Pb4SnGe [P4/mmm] by r2SCAN => atomic volume 32.5 Å^3/atom
GaBAl₆P₈ [P1] by GFN1-xTB (tight binding) => atomic volume 20.3 Å^3/atom
Au₄In₄SnSb₃ [Amm2] by MACE-MPA-0 (machine-learned potential) => atomic volume 26.1 Å^3/atom
WC-type TaC [P-6m2] by PBEsol => atomic volume 11.3 Å^3/atom; vs expt.: TaC (Fm-3m): volume 11.04 Å³/atom (diffraction)
tin antimonide [P4/mmm] by PET-OMat-S (machine-learned potential) => atomic volume 29.5 Å^3/atom; vs expt.: SnSb (Fm-3m): volume 28.79 Å³/atom (diffraction)
K₂AgAs [Cmcm] by PET-OMAD-S (machine-learned potential) => atomic volume 28.9 Å^3/atom; vs expt.: K2AgAs (C2221): volume 29.86 Å³/atom (diffraction)
ordered KI₀.₇₅Cl₀.₂₅ [Im-3m] by r2SCAN => atomic volume 36.8 Å^3/atom
Ca₃SnTa₄O₁₄ [R-3m] by PBEsol => atomic volume 13.0 Å^3/atom
β-gallium oxide by PBE => atomic volume 11.1 Å^3/atom; vs expt.: volume 10.44 Å³/atom (273 K, diffraction)
ordered GaAs₀.₂Sb₀.₈ [Cm] by PET-OMat-S (machine-learned potential) => atomic volume 28.7 Å^3/atom
In₅GaP₆ [P31m] by PET-OMAD-S (machine-learned potential) => atomic volume 24.5 Å^3/atom
SO₆I₂ [C2/c] by PBE+D3(BJ) => atomic volume 16.5 Å^3/atom
silver [C2/m] by PBE => atomic volume 17.8 Å^3/atom; vs expt.: Ag (Fm-3m): volume 17.05 Å³/atom (293 K, diffraction)
HfNbN2 [P-3m1] by LDA => atomic volume 10.7 Å^3/atom
AlCu [R-3m] by PBE => atomic volume 13.9 Å^3/atom; vs expt.: AlCu (C2/m): volume 14.03 Å³/atom (diffraction)
L12 MgAg3 [Pm-3m] by PBEsol => atomic volume 17.0 Å^3/atom; vs expt.: volume 17.34 Å³/atom (diffraction)
K₄ZnAs₂ [R-3m] by PBEsol => atomic volume 35.6 Å^3/atom; vs expt.: volume 36.67 Å³/atom (293 K, diffraction)
Ni₃Pt₅GeSi₃ [Pm] by PET-OMat-S (machine-learned potential) => atomic volume 14.2 Å^3/atom
Zn2ZrTiO6 [C2/m] by MACE-MPA-0+D3(BJ) (machine-learned potential) => atomic volume 12.7 Å^3/atom
ordered W₀.₅Mo₀.₅S₂ [Cm] by PET-OMAD-S+D3(BJ) (machine-learned potential) => atomic volume 16.3 Å^3/atom
ZnSnO3 [R32] by rigid-ion Morse (force field) => atomic volume 11.1 Å^3/atom
La4HfZr3O14 [R-3m] by r2SCAN => atomic volume 14.3 Å^3/atom
PbBiFeTiO₆ [Imm2] by r2SCAN => atomic volume 13.3 Å^3/atom
TaW₂NbC₃ [Cm] by r2SCAN => atomic volume 11.8 Å^3/atom